DFT results

When unstrained NiGe (Pnma) is measured, the volume is 13.40 Å³/atom (diffraction). We ran SevenNet-0 (machine-learned potential) on orthorhombic NiGe (-3% [010] uniaxial strain) and found that its average volume per atom is 14 Å³ per atom.

We ran r²SCAN on In2SMoO8 (Cmmm) and found that its average volume per atom is 11 Å³ per atom.

When Hg4TeSe3 (P-43m) is calculated with PET-OMat-S (machine-learned potential), the average volume per atom is 32 Å³ per atom.

We ran HSE on Pb$_{5}$SnTe$_{6}$ (#12) and found that its average volume per atom is 34 Å³ per atom.

We ran GAM on Sr$_{2}$Pd$_{2}$Ag (#12) and found that its average volume per atom is 27 Å³ per atom.

We ran AM05 on RhAl$_{4}$ (#166) and found that its average volume per atom is 15 Å³ per atom.

We ran r2SCAN+rVV10 on BAl3N3Sb (P3m1) and found that its average volume per atom is 13 Å³ per atom.

We ran HSE on VW$_{2}$MoSi$_{8}$ (#65) and found that its average volume per atom is 13 Å³ per atom.

When HfMnAu4 (C2/m) is calculated with r²SCAN, the average volume per atom is 18 Å³ per atom.

We ran rev-vdW-DF2 on HfSeS (P3m1) (3 + 3 superlattice) and found that its average volume per atom is 23 Å³ per atom.

We ran MACE-MPA-0 (machine-learned potential) on Nb$_{4}$B$_{2}$SnTe (#187) and found that its average volume per atom is 16 Å³ per atom.

When Ga4CO4 (I-4) (+0.5% uniaxial strain along [110]) is calculated with PET-MAD-S 1.6 (machine-learned potential), the average volume per atom is 13 Å³ per atom.